Calculated properties

formula & symmetry & case & functional & remark & result & measured \\
\hline
TiAg & Fd$\bar{3}$m & - & AM05 & doubtful: it includes the strain energy of another functional's geometry & formation enthalpy 0.3 eV/atom & TiAg (P4/nmm): formation enthalpy = -3.199 kJ/mol (powder, direct synthesis calorimetry) \\
Hf$_{4}$GaGeB$_{2}$ & P$\bar{6}$m2 & - & PBEsol & - & elastic constant C$_{33}$ 188.0 GPa; elastic constant C$_{44}$ 89.14 GPa; Poisson's ratio from the Hill-averaged bulk and shear moduli 0.242; longitudinal wave speed c$_{L}$ in a polycrystal 4.592 km s⁻¹; transverse acoustic velocity v$_{T}$ in polycrystalline form 2.680 km s⁻¹; θ$_{D}$ from the mean sound velocity 345.0 K & - \\
CsMg3ZnPAs2 & Pmm2 & -0.5% biaxial strain in the (010) plane & PBEsol & - & hole effective mass m$_{h}$* harmonically averaged over directions 0.383 m₀; median ħω of optical transitions 3.808 eV; E(ε) − E(0) 0.339 meV per atom; mean biaxial stress (tension positive) -0.389 GPa & - \\
La$_{4}$OsRhFe$_{2}$Si$_{8}$ & Cm & +0.5% equibiaxial strain in (001) & r2SCAN & - & longest Rh bond length in the first coordination shell 2.392 Å; strain perpendicular to the (001) plane -0.423 % & - \\
Sr$_{6}$AgIn & I4/mmm & [110] axis strained uniaxially by -0.75% & AM05 & - & density of electronic states g(E) within roughly 0.2 eV on either side of the Fermi level 0.950 states/eV per atom & - \\
NbCu$_{7}$ & Fm$\bar{3}$m & +0.8% equibiaxial strain in (001) & r2SCAN & doubtful & total magnetic moment per atom 0.2 Bohr magnetons per atom & - \\
LaCsSe$_{2}$ & R$\bar{3}$m & - & PET-OMat-S (machine-learned potential) & - & formation enthalpy -1.8 eV/atom & - \\
ordered Ge$_{0.875}$Si$_{0.125}$ & Cm & [100] axis strained uniaxially by +1.5% & r2SCAN & - & computed lowest direct bandgap 0.504 eV & - \\
Sr$_{3}$SiO & Imma & +1% equibiaxial strain in (100) & PBEsol & - & average volume per atom 25 Å3/atom & unstrained Sr3SiO (Pnma): volume = 25.54 Å³/atom (diffraction) \\
Pb$_{2}$MnMoO$_{6}$ & I4/m & - & MS0 & doubtful: it includes the strain energy of another functional's geometry & formation enthalpy -1.6 eV/atom & - \\
ordered In$_{0.3}$Ga$_{0.1}$Al$_{0.6}$As$_{0.6}$Sb$_{0.4}$ & C2 & [100] axis strained uniaxially by +2% & vdW-DF3-opt2 & - & computed band-gap energy 0.5 eV & - \\
Ca$_{5}$MnSe$_{6}$ & C2/m & - & MACE-MPA-0 (machine-learned potential) & - & VRH shear modulus G 31.36 GPa; VRH Young's modulus 78.04 GPa; Poisson's ratio from the Hill-averaged bulk and shear moduli 0.244; longitudinal wave speed c$_{L}$ in a polycrystal 4.853 km s⁻¹; transverse acoustic velocity v$_{T}$ in polycrystalline form 2.823 km s⁻¹; θ$_{D}$ from the mean sound velocity 316.2 K & - \\
RhSn$_{2}$ & Fm$\bar{3}$m & - & LDA & without LO-TO splitting & highest phonon wavenumber at q = 0 (without LO–TO splitting) 168 cm-1 & - \\
VSn2PtS8 & P-3m1 & on the lattice of VSn2PtSe8 & HSE06 & - & total magnetic moment per atom 0.1 Bohr magnetons per atom & - \\
NaLiMgZrSe$_{4}$ & P2/m & [100] axis strained uniaxially by -0.5% & CHGNet 0.3.0 (machine-learned potential) & - & E(ε) − E(0) 0.057 meV per atom; uniaxial normal stress (compression negative) -0.161 GPa & - \\
Pb$_{2}$TiRuO$_{6}$ & P4/mmm & - & PBEsol & doubtful & formation enthalpy -1.7 eV/atom & - \\